First-principles data

DFT-r2SCAN predicts that LiCoBO3 (space group Cc) has a density ρ of 3.36 g/cm3, a ΔE vs. competing phases of 46 meV per atom and a cohesion energy of 5.56 eV atom⁻¹.
DFT-r2SCAN gives Ti2InN MAX phase a G of 95 GPa and a Young modulus of 235 GPa.
DFT-PBE predicts that ZrGeTe (space group P4/nmm) has a formation energy per atom of -0.80 eV atom⁻¹.
DFT-PBEsol predicts that MnSn2F6 (space group P21/c) has a site magnetic moment (max.) of 4.12 Bohr magnetons, a magnetisation μ0M of 0.00 T and an E(lowest non-FM order) − E(FM) of -2 meV per magnetic atom.
r2SCAN+U predicts that Yb2Ni2O7 (space group Fd-3m) has a formation energy per atom of -2.05 eV atom⁻¹.
DD-RSH-CAM with spin-orbit coupling predicts that Cd2P2Se6 (space group R-3) has a calculated lowest direct band-to-band transition energy minus band gap in DD-RSH-CAM of 0.24 eV.
DFT-r2SCAN predicts that HfMoSi (space group P-62m) has a calculated VBM–CBM gap of 0.00 eV.
DFT-r2SCAN gives AgSH (space group Fdd2) a volume of 18.7 Å³ per atom.
As measured, ThSiO4 (I41/amd) has a volume of 13.43 Å³/atom (diffraction). r2SCAN+rVV10 gives ThSiO4 (space group I41/a) a volume of 12.0 Å³ per atom.
In experiments on Rb2S2 (phase not stated), the density is 2.79 g/cm³. HSEsol predicts that Rb2S2 (space group Immm) has a calculated direct band gap of 2.95 eV, a density ρ of 2.71 g/cm3 and a ΔE vs. competing phases of 6 meV per atom.
r2SCAN+rVV10 gives Cs3PtI (space group P-6m2) a density ρ of 5.23 g/cm3, a ΔE vs. competing phases of 94 meV per atom and a cohesion energy of 2.68 eV atom⁻¹.
DFT-r2SCAN gives CaIr3Sn4 (space group P4/mmm) (no spin) a density ρ of 10.49 g/cm3, a cohesion energy of 4.92 eV atom⁻¹ and a density of states at the Fermi energy of 0.49 per eV per atom.
r2SCAN+rVV10 predicts that ThCoAsH2 (space group P-6m2) has a magnetic moment per atom of 0.00 μB/atom.
r2SCAN+U gives Li2CoO3 (space group Cmc21) a density ρ of 3.14 g/cm3.
DFT-HSE06 gives EuSi(PO4)2 (space group P-3) a calculated VBM–CBM gap of 4.37 eV.
HSE06+D3 gives LiAuS (space group Cmcm) a magnetic moment per atom of 0.00 μB/atom.